Calculated properties

formula & symmetry & case & functional & remark & result & experimental value \\
\hline
Nb$_{2}$RuAl$_{3}$ & - & thin film exposing the (10$\bar{1}$0) face, around 13 Å in thickness, indices relative to the ordered structure's axes, outermost Al exchanged for Si & HISS+SOC & - & work function 4.09 eV & - \\
tetragonal Sc$_{2}$Cu$_{2}$Bi & P4/mbm & (101) surface plane, t$_{film}$ = 10.0 Å & r2SCAN & - & work function 3.29 eV & - \\
Y5ZrSb6 & C2/m & neutral Zr-on-Y antisite (site 2 of 3), 36-atom cell & r2SCAN & - & mean outward shift of the defect site's first shell of neighbours -0.081 Å; largest shift of a host atom 0.089 Å & - \\
tetragonal InAl$_{3}$P$_{2}$As$_{2}$ & P$\bar{4}$m2 & beryllium incorporated on the aluminum sublattice (next to 2 As and 2 P), 1/12 substitution & r2SCAN & - & lattice constant a 3.970 Å; lattice constant c 11.44 Å; mean distance from the doped site to its 4 nearest neighbours 2.267 Å; change in volume per atom -1.621 % & - \\
SrLa3Ti4O12 & Pmm2 & - & r2SCAN & - & lattice constant a 5.553 Å; lattice constant b 7.822 Å; lattice constant c 5.593 Å & - \\
orthorhombic Ag$_{2}$CuAlSn & Fmm2 & - & LDA & doubtful: it includes the strain energy of another functional's geometry & formation energy 0.16 eV per atom & - \\
tetragonal HfPd$_{5}$In$_{4}$ & P4/mmm & - & PET-OMat-S (machine-learned potential) & without LO-TO splitting & highest zone-center phonon 150 cm⁻¹ & - \\
monoclinic Zn$_{3}$In$_{2}$Ge$_{3}$N$_{8}$ & Pm & arsenic incorporated on the nitrogen sublattice (site 2 of 8), 1/16 substitution & vdW-DF2 & doubtful: it includes the strain energy of another functional's geometry & substitution energy 1.34 eV & - \\
monoclinic PbSnSSe & P2/m & neutral selenium vacancy, 32-atom supercell & HSE06 & - & computed widest gap near the Fermi level 0.335 eV; computed gap between filled and empty levels 0.335 eV & - \\
orthorhombic ZrMoSi & Fmmm & - & BLYP & - & computed band gap 0.00 eV & - \\
MoPO5 & P4/n & N substituting for O (1-fold site), 10% N & PBEsol & - & net spin moment of the cell 1 μB; largest spin moment on one atom 0.761 μB & - \\
NbIr & P4/mmm & - & PBEsol+DMFT & - & largest lasting moment of a d shell in the paramagnet 0.056 μB; largest instantaneous moment of a d shell 1.713 μB & - \\
tetragonal Ni$_{2}$AuCu & P4mm & palladium incorporated on the nickel sublattice (12-fold site), 1/16 substitution & r2SCAN & - & density of states within about 0.4 eV of the Fermi level 0.765 states/eV per atom; spin polarisation near the Fermi level -58.50 %; net spin moment of the cell 9.807 μB; largest spin moment on one atom 0.756 μB & - \\
hexagonal CoSn$_{8}$ & P$\bar{6}$2m & (10$\bar{1}$0) surface plane, t$_{film}$ = 13.9 Å & HSE06 & doubtful: it includes the strain energy of another functional's geometry & surface energy 0.27 J/m² & - \\
Heusler ScNi$_{2}$Ga & - & (110) surface plane, t$_{film}$ = 10.5 Å & r2SCAN & - & surface energy 1.50 J/m² & - \\
cubic WCr$_{4}$Al & F$\bar{4}$3m & neutral interstitial helium, 24-atom supercell & AM05 & - & density of states within about 0.4 eV of the Fermi level 0.732 states/eV per atom & - \\
hexagonal HfTaPd$_{6}$ & P6$_{3}$/mmc & neutral interstitial carbon, 32-atom supercell & PBEsol & - & density of states within about 0.4 eV of the Fermi level 0.359 states/eV per atom & - \\
KNbO3 & P4mm & Hf substituting for Nb, 1 in 6 & r2SCAN & doubtful: it includes the strain energy of another functional's geometry & substitution energy 0.02 eV & - \\
orthorhombic MgScAlO$_{4}$ & Imma & neutral scandium vacancy, 28-atom supercell & TM & - & net spin moment of the cell 3.001 μB; largest spin moment on one atom 0.556 μB & - \\
tetragonal TiIr$_{8}$ & I4/mmm & - & r2SCAN & - & formation energy -0.30 eV per atom & - \\
trigonal Sr$_{2}$Ni$_{4}$GeSi & P$\bar{3}$m1 & neutral silicon-on-nickel antisite defect (next to 3 Ge and 3 Ni), 32-site supercell, all Δμ = 0 relative to the elemental phases & PBEsol & - & formation energy 0.00 eV & - \\
tetragonal RbCo$_{2}$Se$_{2}$ & I4/mmm & - & AM05 & - & density of states within about 0.4 eV of the Fermi level 0.873 states/eV per atom; spin polarisation near the Fermi level 22.35 %; largest spin moment on one atom 0.767 μB & ordered moment = 0.59 μB (single crystal, for Co, SQUID-VSM magnetisation) \\
TiTaIr2 & P4/mmm & (110) surface, 10.2 Å film & HSE06 & - & computed band gap 0.00 eV & - \\
β-lead dioxide & P4$_{2}$/mnm & (110) surface plane, t$_{film}$ = 10.6 Å & PBEsol & - & ionization energy 7.29 eV & - \\
rhombohedral Ni$_{2}$AuSn$_{2}$Sb$_{2}$ & R$\bar{3}$m & (0001) surface plane, t$_{film}$ = 8.8 Å & OFR2 & - & density of states within about 0.2 eV of the Fermi level 0.649 states/eV per atom & - \\
Au4Ag3In2 & - & (001) film, about 8 Å thick (on the ordered crystal's own axes), with Ni for the outermost Ag & PBEsol & - & mean distance to the nearest neighbour 2.553 Å; height between the outermost atoms 6.136 Å; distance from a replaced site to the nearest atom of the rest of the film 2.504 Å & - \\
Sr3Fe2CoO9 & P-3m1 & Ca substituting for Sr (site 2 of 2), 1 in 9 & SOGGA & - & density of states within about 0.4 eV of the Fermi level 0.348 states/eV per atom; spin polarisation near the Fermi level -51.78 %; net spin moment of the cell 27.95 μB; largest spin moment on one atom 2.689 μB & - \\
tetragonal NaBTiO$_{4}$ & I$\bar{4}$ & - & PBEsol & - & formation energy -2.64 eV per atom & - \\
orthorhombic K$_{2}$HfH$_{2}$F$_{4}$ & Amm2 & - & r2SCAN & doubtful & hole mass (harmonic mean over directions) 3.046 m_e & - \\
trigonal ZrMoN$_{2}$ & P31m & - & PET-OMat-S+D3(BJ) (machine-learned potential) & - & bulk modulus 275 GPa & - \\
TiSi2-type RuAl$_{2}$ & - & titanium incorporated on the ruthenium sublattice, 1/8 substitution & SevenNet-0 (machine-learned potential) & - & substitution energy 1.37 eV & - \\
tetragonal Cs$_{2}$HgF$_{5}$ & P4/mmm & neutral fluorine vacancy (5-fold site), 32-atom supercell & r2SCAN & - & mean outward shift of the defect site's first shell of neighbours 0.016 Å; largest shift of a host atom 0.202 Å & - \\